DFT results

With r²SCAN+rVV10, we obtain for monoclinic Sr3Ni4 (C2/m, monoclinic) an average volume per atom of 26.6 Å^3/atom.
Calculations on orthorhombic Ba2PdH4(210) surface (Pnma, orthorhombic) with r²SCAN+rVV10 yield a γ_surf of 0.59 J m⁻².
With GGA-PBEsol, we obtain for hexagonal Lu3Y3MoAs2(11-20) surface (P-62m, hexagonal) a γ_surf of 1.08 J m⁻².
With r²SCAN, we obtain for cubic Cs2Mo3Te4 (Pm-3m, cubic) a modulus of elasticity in shear of 9 GPa and an elastic modulus of 23 GPa.
With r²SCAN, we obtain for orthorhombic Na2Tl5Ag3Mg2Hg2S14 (C222, orthorhombic) a B0 of 49 GPa.
Calculations on WAl3 (C2) (no spin) with r²SCAN yield a formation enthalpy of -0.07 eV/atom.
Calculations on trigonal Ti4Co7Ge(0001) surface (P-3m1, trigonal) with r²SCAN yield a work function of 3.98 eV.
With r²SCAN, we obtain for monoclinic Zr8C3Se6 (P21/m, monoclinic) a magnetization M of 0.00 Bohr magnetons per atom.
Calculations on orthorhombic TaNb2WSe8 (Imm2, orthorhombic) with vdW-DF-cx yield an average volume per atom of 20.7 Å^3/atom.
Calculations on orthorhombic ZnInGa2As3Te (Pmn21, orthorhombic) with HSE yield a theoretical min. direct gap of 1.05 eV and a theoretical band gap including spin-orbit coupling of 0.95 eV.
Calculations on ilmenite NaSbO3 (R-3, rhombohedral) with r²SCAN+rVV10 yield an average volume per atom of 12.8 Å^3/atom. When it is measured, the volume is 12.92 Å³/atom (diffraction).
With r²SCAN+U+rVV10, we obtain for Ni(HNO3)(NO3)2 (Pc) (remark: the magnetic order is undecided) a maximum local moment m_max of 1.72 μ_B, a magnetic polarization J of 0.15 T and an energy of the lowest non-ferromagnetic order relative to the ferromagnetic state of 0.0 meV per magnetic atom.